Computed values

- Au2Co2TeO6 (C2/m): MACE-MPA-0 (machine-learned potential) incompressibility 80 GPa
- B2 NiTi (Pm-3m), at 4 GPa: HSE mean atomic volume 13.0 A^3/atom; vs experiment: NiTi (P21/m) at ambient pressure: volume 13.69 Å³/atom (diffraction)
- NiCo2Ir2ZnGa2 (P4mm): MACE-MPA-0 (machine-learned potential) second-order elastic constant C44 109.0 GPa, Poisson's ratio from the Hill-averaged bulk and shear moduli 0.329, longitudinal acoustic velocity (polycrystalline average) 4.834 km/s, polycrystalline shear wave velocity 2.439 km/s, Debye temperature from elastic wave velocities 348.1 K
- LaZrNO2 (Pmma): mBJ hole eff. mass (directional harmonic avg.) 0.829 m₀